A freestanding sheet of Sn2BiNbO6 (under an in-plane biaxial strain of +3.2%) was studied in HSE06, where its conduction band minimum below the vacuum level equals 2.5 eV.
MnCoOS [Cm] was studied in MACE-MPA-0 (machine-learned potential) (remark: doubtful: it relaxed to a cell whose proportions differ from the given one's by over 8%), where its Debye temperature derived from elastic moduli equals 241.0 K.
Within PBEsol, Li2FeCoO4 [C2/m, no. 12] is found to have a K0 of 130 GPa.
Within MACE-MPA-0 (machine-learned potential), LaInSc2O6 [R32, no. 155] is found to have a lowest optical phonon frequency at Γ (imaginary shown as negative) of -121.3 cm-1.
Within PW91, Ba3ZrTi2O9 [Cmmm, no. 65] (remark: doubtful: the result may have an error that comes from the set-up or the analysis) is found to have an electron band mass of 0.63 m0.
As measured, PdAs2 (Pa-3) has a volume of 17.87 Å³/atom (diffraction). Within PBE, pyrite-type palladium diarsenide is found to have a cell volume per atom of 19 A^3/atom.
ZrWGe2Si2 [C2, no. 5] was studied in PBEsol, where its density of electronic states g(E) within roughly 0.2 eV on either side of the Fermi level equals 0.347 states/eV per atom.
Within SevenNet-0 (machine-learned potential), Ge2ZrHfO6 [P4/mmm, no. 123] is found to have a cell volume per atom of 14 A^3/atom.
Experiment gives TiCo (Pm-3m) a Debye temperature of 400 K (from elastic constants, quoted from Siethoff). Within PET-OMat-S (machine-learned potential), TiCo [Pm-3m, no. 221] (remark: not the ground state) is found to have a longitudinal sound speed in the polycrystalline material of 5.849 km s⁻¹, a polycrystalline transverse sound velocity of 3.046 km s⁻¹ and a Debye temperature derived from elastic moduli of 428.8 K.
Within r2SCAN, WMoN2 [Pmm2, no. 25] (uniaxial strain ∥ [100]: +2%, transverse dimensions constant) (remark: doubtful: the average over energy may be far from the value at the Fermi level itself, and can even change the other way) is found to have a density of electronic states g(E) within roughly 0.2 eV on either side of the Fermi level of 0.529 states/eV per atom.
Within PBE, GeSiC2 [P3m1, no. 156] is found to have a formation energy per atom of 0.1 eV per atom.
Within PBE, CdSiSb2 [P4/mmm, no. 123] (remark: doubtful) is found to have a ⟨vF⟩ of 9.496 10⁵ m/s.
Zr11VO24 [Pmm2] was studied in PBE, where its electron band mass equals 2.73 m0.
When unstrained Ba2ZrTiO6 (alloy, Pm-3m) is measured, the band gap is 3.3 eV (diffuse reflectance). Ba2ZrTiO6 [P4/mmm, no. 123] (-1.6% strain applied along the [110] axis) was studied in PBEsol, where its calculated band gap Eg equals 1.8 eV.
Within PBE, InGaTe2 [I222] is found to have a lowest optical phonon frequency at Γ (imaginary shown as negative) of -53.27 cm-1.
Within AM05, InGa3Sb3As [P3m1] is found to have a cell volume per atom of 29 A^3/atom.
L21 Co2CrSi was studied in PET-OMat-S (machine-learned potential), where its longitudinal sound speed in the polycrystalline material equals 6.662 km s⁻¹, its polycrystalline transverse sound velocity equals 3.331 km s⁻¹ and its Debye temperature derived from elastic moduli equals 497.3 K.
TaInSe2 [P-6m2, no. 187] was studied in PBE, where its cell volume per atom equals 25 A^3/atom.
Mg2CdZnO4 [Pm, no. 6] was studied in PBEsol (remark: without LO-TO splitting), where its highest Γ-point phonon frequency equals 583 cm-1.
Within PBEsol, a freestanding sheet of Ga2TeSe (ΔL/L0 = +2% along the in-plane direction orthogonal to a shortest lattice vector, other dimensions clamped) (remark: without LO-TO splitting) is found to have a highest Γ-point phonon frequency of 293 cm-1.
As measured, InGaO3 (P63/mmc) has a volume of 11.42 Å³/atom (diffraction). Within LDA, InGaO3 [R-3, no. 148] is found to have a cell volume per atom of 11 A^3/atom.
copper gallium sulfide (CuGaS2) [R-3m, no. 166] (under biaxial strain of +3% in the (0001) plane) was studied in r2SCAN, where its lattice strain Δd/d0 of the (0001) planes equals -2.249 %.
Within LDA, Hf2RuNiSi2 [R-3m, no. 166] (at 6 GPa) is found to have a density of electronic states g(E) within roughly 0.2 eV on either side of the Fermi level of 0.287 states/eV per atom.
ScZnInO4 [R3m, no. 160] was studied in PBEsol, where its electron band mass equals 0.26 m0.
Within r2SCAN, Nb4AlC3 MAX phase is found to have a cell volume per atom of 13 A^3/atom.
Within PBE+SOC, PbZnS2 [R-3m] (remark: doubtful: the gap is so narrow that the bands may be inverted) is found to have a hole conductivity effective mass (directional harmonic mean) of 0.254 m0.
Within MACE-MPA-0 (machine-learned potential), KScNb2O6 [P4/mmm, no. 123] (at 5 GPa) is found to have a cell volume per atom of 13 A^3/atom.
Within PBEsol, La3TlC [Pm-3m, no. 221] is found to have a direction-averaged Drude plasma frequency of 2.983 eV, a ρ0λ averaged over transport directions of 21.61 10⁻¹⁶ Ω m², a ν_VRH of 0.249, a longitudinal sound speed in the polycrystalline material of 3.781 km s⁻¹, a polycrystalline transverse sound velocity of 2.187 km s⁻¹ and a Debye temperature derived from elastic moduli of 239.4 K.
Within PBEsol, Ta4Si3Ge [Pmmm, no. 47] is found to have a density of electronic states g(E) within roughly 0.2 eV on either side of the Fermi level of 0.419 states/eV per atom.
When BaGe (Cmcm) is measured, the volume is 32.45 Å³/atom (diffraction). barium monogermanide (BaGe) [Cmcm, no. 63] was studied in PBEsol, where its cell volume per atom equals 32 A^3/atom.
Experiment gives unstrained BaTiO3 (P4mm) a volume of 12.81 Å³/atom (298 K, diffraction). tetragonal BaTiO3 [P4mm] (+2.4% biaxial strain in the (100) plane) was studied in r2SCAN+D3(BJ), where its cell volume per atom equals 13 A^3/atom.
In the lab, Tl3AsSe3 (R3m) shows a band gap of 1.3 eV. thallium arsenic selenide (Tl3AsSe3) [R3m, no. 160] was studied in LDA (remark: doubtful: the gap is so narrow that the bands may be crossed or inverted), where its calculated direct band gap equals 0.100 eV.